With r2SCAN meta-GGA, we obtain for rhombohedral CsOsF6 (#148) (-1.5% uniaxial deformation along [1-100]) a largest spin moment on one atom of 1.674 μB, an energy relative to the unstrained cell of 0.356 meV/atom and a uniaxial stress, positive in tension of -0.456 GPa.
Calculations on Ba3Sr3S2Se4 (C2) with HSE12 yield a calculated band gap of 3.26 eV.
In experiments on Li2O (Fm-3m), the volume is 8.26 Å³/atom (diffraction). Calculations on tetragonal Li2O (#136) (Pnnm before geometry optimization) with r2SCAN meta-GGA yield a volume of 9.4 Å³ per atom.
Calculations on MgLaZnIn2 (I-4m2) with DFT (PBEsol) (remark: without LO-TO splitting) yield a top optical phonon of 245 cm⁻¹.
Calculations on Ti3Ge (Pm-3m) with r2SCAN+SOC yield a volume of 16.0 Å³ per atom.
Calculations on hexagonal Ti4GePN2 (#187) with DFT (PBEsol) yield an energy of formation of -1.47 eV per atom.
With DFT (PBEsol), we obtain for Nb6PtSn (Pm-3) a bulk modulus of 196 GPa.
With HSE06 hybrid DFT, we obtain for In4P3As (P3m1) (+2.4% uniaxial strain along [0001]) a calculated smallest direct gap of 0.832 eV, an energy relative to the unstrained cell of 5.414 meV/atom and a uniaxial stress, positive in tension of 2.741 GPa.
Calculations on tetragonal Au4Sn3 (#139) with r2SCAN+SOC yield a volume of 22.2 Å³ per atom.
With DFT (PBEsol), we obtain for monoclinic MgPbSn2S3Se (#6) a lowest optical phonon at the zone centre (negative if imaginary) of 45.37 cm⁻¹.
With PET-OMAD-S (machine-learned potential), we obtain for Si2GeGa (Cm) (remark: doubtful: it relaxed to a cell whose proportions differ from the given one's by over 8%) a shear modulus (Hill average) of 25.37 GPa, a Young's modulus (Hill average) of 65.18 GPa, a Poisson's ratio (Hill average) of 0.285, a longitudinal speed of sound in a polycrystal of 4.304 km/s, a transverse speed of sound in a polycrystal of 2.362 km/s and an elastic Debye temperature of 298.4 K.
With DFT (PBEsol), we obtain for rhombohedral ordered Sn0.25Ge0.75S0.5Se0.5 (#160) (under an applied pressure of 3 GPa) a volume of 20.6 Å³ per atom.
Calculations on rhombohedral Pb2CdSnSe4 (#160) with SCAN (remark: doubtful) yield a mean electron mass of 0.15 electron masses.
Calculations on monoclinic Ti7MnGe4 (#12) (biaxially strained by +0.8% in the (001) plane) with DFT (PBEsol) yield a longest distance from Mn to its first shell of neighbours of 2.560 Å and a strain normal to the (001) plane of -0.373 %.
With r2SCAN meta-GGA, we obtain for monoclinic Cu2ZnGeSeSTe2 (#8) (constrained to the Cu2ZnSiSeSTe2 lattice) a density of states within about 0.2 eV of the Fermi level of 0.056 states/eV per atom.
Calculations on hexagonal ZrVB4 (#191) with DFT (PBEsol) yield a resistivity from phonons at 300 K (in the basal plane) of 7.429 μΩ cm, a resistivity from phonons at 300 K (along c) of 10.66 μΩ cm, an electron-phonon coupling constant λ of 0.322 and an electrons' mean free path at 300 K of 12.28 nm.
Calculations on orthorhombic RbAg2Cl3 (#71) with DFT (PBEsol) yield an energy of formation of -0.96 eV per atom.
Calculations on hexagonal ordered W0.5Mo0.5SSe (#187) with BEEF-vdW yield an energy of formation of -0.72 eV per atom.
Calculations on Rb2K2OBr2 (I4/mmm) with vdW-DF2 yield a volume of 34.8 Å³ per atom.
With r2SCAN meta-GGA, we obtain for TaSiC2 (P63mc) a density of states within about 0.2 eV of the Fermi level of 0.316 states/eV per atom, a shear modulus (Hill average) of 113.4 GPa, a Young's modulus (Hill average) of 288.2 GPa, an elastic constant C11 of 413.0 GPa, an elastic constant C12 of 115.7 GPa and an elastic constant C13 of 118.9 GPa.
With r2SCAN meta-GGA, we obtain for rhombohedral Nb3N (#167) an energy of formation of -0.72 eV per atom.
Calculations on monoclinic BaAgAuF6 (#5) with SevenNet-0 (machine-learned potential) yield a lowest optical phonon at the zone centre (negative if imaginary) of 46.94 cm⁻¹.
With PBEsol0, we obtain for BeCdSeTe (Pmm2) a calculated smallest direct gap of 2.412 eV.
Calculations on TiSiO4 (I-4m2) with DFT (PBEsol) yield a mean electronic relative permittivity of 2.597, a long-wavelength refractive index (mean over directions) of 1.612 and a birefringence (extraordinary less ordinary index) of 0.000.